Simulation summary

* NbTaLi2Se6 (R3): GGA-PBE theoretical band gap 0.4 eV
* GdWB4 (Pbam): PBE+U E_f -0.5 eV/atom
* SnCd2S2Se (P3m1): GGA-PBE lowest optical-branch frequency at the BZ center (negative for an imaginary mode) 36.33 cm^-1
* CdSiAs2 (R3m), -1.2% biaxial strain in the (0001) plane: GGA-PBE theoretical band gap 0.0 eV [experiment: unstrained CdSiAs2 (chalcopyrite, I-42d): band gap = 1.6 eV (298 K)]
* Sn2SeTe (R-3m), on the lattice of Pb2SeTe: GGA-PBEsol (remark: without LO-TO splitting) highest-frequency Γ mode without LO–TO splitting 117 cm^-1
* spinel magnesium orthogermanate: PET-OMAD-S (machine-learned potential) volume per atom 10 Å³ per atom [experiment: volume = 10.01 Å³/atom (diffraction)]
* ZrHfN2 (P4/mmm), +1.6% biaxial strain in the (001) plane, other dimensions held: PW91 density of states within about 0.2 eV of the Fermi energy 0.333 states/eV per atom, ⟨v_F⟩ 9.524 10⁵ m/s, strain energy 11.34 meV per atom, mean biaxial stress (tension positive) 9.390 GPa
* AlInZn3O6 (R3m), +0.75% uniaxial strain along [11-20]: GGA-PBE orientationally averaged effective hole mass (harmonic average) 1.066 mₑ, strain energy 0.276 meV per atom, σ (uniaxial, tension positive) 1.082 GPa